Calculated properties

formula  space group  theory  result  measured
BaSrZnTeO6  R-3  HSE06 hybrid DFT  calculated min. direct gap 4.27 eV; calculated fundamental gap including spin–orbit effects 4.26 eV  -
trigonal ordered In0.5Ga0.5N  #156  HSE06 hybrid DFT  calculated min. direct gap 0.79 eV; calculated fundamental gap including spin–orbit effects 0.78 eV  In0.5Ga0.5N (alloy, wurtzite, P63mc): band gap = 1.75 eV (film, 295 K, optical absorption)
hexagonal CsSnP  #186  HSE06 hybrid DFT  calculated min. direct gap 1.03 eV; calculated fundamental gap including spin–orbit effects 1.01 eV  -
AlF3  P21/m  HSE06 hybrid DFT  calculated min. direct gap 10.21 eV  AlF3 (R-3c): band gap = 11.0 eV (approximate value)